Simulation summary

Calculations on chalcopyrite CuBSe2 (space group I-42d) (ε_[110] = -3%, uniaxial) with HSE06 yield a calculated band gap of 2.53 eV. With LDA, we obtain for SrNb2O6 (space group C2/m) a calculated band gap of 3.54 eV. Experiment gives SrNb2O6 (P21/c) a band gap of 4.18 eV (powder, UV-vis diffuse reflectance absorption edge).